| Formula | Space group | Method | Volume per atom [Å3/atom] | lab value |
|---|---|---|---|---|
| AlNb2C MAX phase | P63/mmc | MS2 | 14 | - |
| H3PO4 | P21/c | B3LYP | 12 | volume = 9.77 Å³/atom (295 K, diffraction) |
| spinel CdEr2S4 | - | r2SCAN+D4 | 25 | volume = 24.42 Å³/atom (diffraction) |
| B2 iron monoaluminide | - | PET-OMat (a learned potential that was trained on PBE), at its own relaxed structure and not DFT's | 12 | volume = 12.32 Å³/atom (diffraction) |
| K2Zn(CN)4 | Fd-3m | r2SCAN+D3 | 22 | volume = 22.41 Å³/atom (diffraction) |
| KBO2 (potassium metaborate) | R-3c | rVV10 | 14 | volume = 14.37 Å³/atom (diffraction) |
| CaSnO3 | Pnma | r2SCANh | 12 | volume = 12.42 Å³/atom (diffraction) |
| Mg7Si4O14(OH)2 | C2 | rev-vdW-DF2 | 9 | Mg7Si4O14(OH)2 (Pmma): volume = 9.28 Å³/atom (diffraction) |
| double perovskite Ba2MgWO6 | Fm-3m | DFT-PBEsol | 13 | volume = 13.32 Å³/atom (diffraction) |
| 3R-zirconium dichloride | - | DFT (r2SCAN) | 23 | volume = 21.33 Å³/atom (diffraction) |
| C15 Pt2La | Fd-3m | optB86b-vdW | 20 | volume = 19.43 Å³/atom (diffraction) |
| Pb4V2O4(Se2O5)(SeO3)4 | Fdd2 | AM05 | 16 | volume = 15.07 Å³/atom (296 K, diffraction) |